{"compound": "Sr4Fe4O11", "space_group": "Cmmm, no. 65", "experiment": "volume 12.17 Å³/atom (diffraction)", "method": "r2SCAN", "volume [Å³ per atom]": 12.1}
{"compound": "Na4IrO5", "space_group": "I4, no. 79", "system": "(110) face", "method": "r2SCAN", "ionization potential [eV]": 3.68}
{"compound": "Hf2CuGe2", "space_group": "P4/mbm, no. 127", "system": "(211) face", "method": "r2SCAN", "work function [eV]": 4.11}
{"compound": "LaSc3Se6", "space_group": "P21/m, no. 11", "method": "r2SCAN", "net moment [μB per atom]": 0.00}
{"compound": "barium metaniobate (BaNb2O6)", "space_group": "Pbam, no. 55", "method": "r2SCAN", "bulk modulus [GPa]": 121}
{"compound": "Rb2Zn3O4", "space_group": "C2/c", "method": "r2SCAN", "energy of formation [eV per atom]": -1.56}
{"compound": "Gd3BiO3", "space_group": "C2/m, no. 12", "system": "gap: HSE06", "method": "Meep, on r2SCAN with the gap of HSE06", "mask's difference in best focus between two pitches [nm]": 6.3, "contrast of the mask's dense lines [%]": 98.9}
{"compound": "La3ZrPd12", "space_group": "Im-3m, no. 229", "system": "(111) face", "method": "r2SCAN", "work function [eV]": 3.79}
{"compound": "Rb3ThF7", "space_group": "Cm, no. 8", "method": "r2SCAN", "net moment [μB per atom]": 0.00}
{"compound": "Pd3C", "space_group": "R-3c, no. 167", "method": "r2SCAN", "mean ε2 of the transitions between bands from 800 to 2500 nm": 36.1, "mean absorption of a small sphere in water from 700 to 1350 nm [μm² per μm³]": 6.2, "mean absorption of a small sphere in water from 400 to 700 nm [μm² per μm³]": 17.0}
{"compound": "Ag2In2TeSe3", "space_group": "C2, no. 5", "method": "HSE06", "net moment [μB per atom]": 0.00}
{"compound": "CaFe2O4-type BaLa2O4", "system": "(101) face", "method": "r2SCAN", "surface energy [J/m²]": 0.88}
{"compound": "BaPdGe2", "space_group": "Cmcm, no. 63", "system": "(150) face", "method": "r2SCAN", "work function [eV]": 3.40}
{"compound": "CuPt2Se4", "space_group": "P2/m, no. 10", "system": "temperature: 300, mass of: Cu, mass: 200.0", "method": "Boltzmann equation in r2SCAN+rVV10, with Cu's mass set to 200", "remark": "without scattering by electrons", "mean lattice thermal conductivity at 300 K by the Boltzmann equation in r2SCAN, with one element's mass changed [W/(m K)]": 5.14, "lattice thermal conductivity in its best direction at 300 K by the Boltzmann equation in r2SCAN, with one element's mass changed [W/(m K)]": 5.45, "lattice thermal conductivity in its worst direction at 300 K by the Boltzmann equation in r2SCAN, with one element's mass changed [W/(m K)]": 4.51, "ratio of the best direction's lattice thermal conductivity to the worst's at 300 K by the Boltzmann equation in r2SCAN, with one element's mass changed": 1.21, "mean lattice thermal conductivity with one isotope of each element at 300 K by the Boltzmann equation in r2SCAN, with one element's mass changed [W/(m K)]": 5.22, "lattice thermal conductivity along a at 300 K by the Boltzmann equation in r2SCAN, with one element's mass changed [W/(m K)]": 5.31}
{"compound": "quadruple perovskite SrCu3Sn4O12", "method": "HSE06", "remark": "with a line 72% as strong at 421 cm⁻¹", "frequency of the strongest Raman line in HSE06 [cm⁻¹]": 502}
{"compound": "Sc4PtAl", "space_group": "F-43m, no. 216", "system": "compare: mixture", "method": "LDA against the same mixture relaxed again", "energy in LDA above the mixture of its competing phases [meV per atom]": 19}